- Ge2SbScTe5 (P3m1): DFT-LDA volume 27 Å³ per atom
- AlCu (P-6m2): DFT-LDA volume 13 Å³ per atom; vs observed: AlCu (C2/m): volume 14.03 Å³/atom (diffraction)